DFT results

Formula, Symmetry, System, Theory, Remark, Result, experiment
WAlO4, C2/m, +1% biaxial strain in the (010) plane, PET-OMat-S+D3(BJ) (machine-learned potential), doubtful, average volume per atom 10.5 A^3/atom, unstrained WAlO4 (C2/m): volume = 9.78 Å³/atom (diffraction)
ordered Mg0.5Cd0.5S0.5Se0.5, "P3m1, #156", under an applied pressure of 4 GPa, PET-OMat-S (machine-learned potential), -, "lowest zone-center optical phonon frequency (negative if imaginary) 49.27 cm^-1; lattice thermal conductivity at 300 K, averaged over x, y and z 5.444 W/(m·K); lattice contribution to the thermal conductivity normal to the c axis at 300 K 6.061 W/(m·K); c-axis phonon thermal conductivity κ_ph at T = 300 K 4.208 W/(m·K); κ_l,avg (300 K, no isotope scattering) 5.562 W/(m·K)", -
InGe2Te3, "P-3m1, #164", -, HSE06, doubtful: it includes the strain energy of another functional's geometry, heat of formation -0.12 eV/atom, -
BaMgAg2V2O8, P-3, "+2.25% uniaxial strain along [1-100], other dimensions held", HSE12s, without LO-TO splitting, highest phonon wavenumber at q = 0 (without LO–TO splitting) 934 cm^-1, -
Bi8Te3S9, Pm, -, r²SCAN+D3(BJ), -, heat of formation -0.43 eV/atom, -
Ti6Sc2O, "P-3m1, #164", -, MACE-MPA-0 (machine-learned potential), -, K_0 107 GPa, -
Fe2Pd, "Fd-3m, #227", -, EAM (force field), -, modulus of rigidity (Hill average) 76.39 GPa; Young's modulus (Voigt–Reuss–Hill average) 201.8 GPa; elastic stiffness constant C11 274.5 GPa; elastic stiffness constant C12 144.7 GPa; elastic stiffness constant C44 85.17 GPa; Poisson's ratio (Voigt–Reuss–Hill average) 0.321, -
Ca3Fe2PbO9, "P-3m1, #164", cell parameters taken from Ba3Fe2PbO9, HSE06, -, net spin moment 0.53 Bohr magnetons per atom, -
AgCuGa2O4, "P-6m2, #187", -2.4% (0001) biaxial strain, HSE06, -, average volume per atom 11.1 A^3/atom, -
Mn2CoRu3Sn2, Fmmm, -, PBEsol, -, average volume per atom 14.3 A^3/atom, -
MgZnO2, R3m, "-4.5% uniaxial strain along [11-20], other dimensions held", r2SCAN, -, average nearest-neighbour interatomic distance 1.937 Å; shortest center-to-vertex distance in the Zn coordination polyhedron 1.951 Å; longest Zn bond length in the first coordination shell 1.959 Å, -
B1 ZrC, -, -, SG4, without LO-TO splitting, highest phonon wavenumber at q = 0 (without LO–TO splitting) 448 cm^-1, "zone-centre TO phonon = 13 THz (zone-centre optical mode, TO and LO not distinguished)"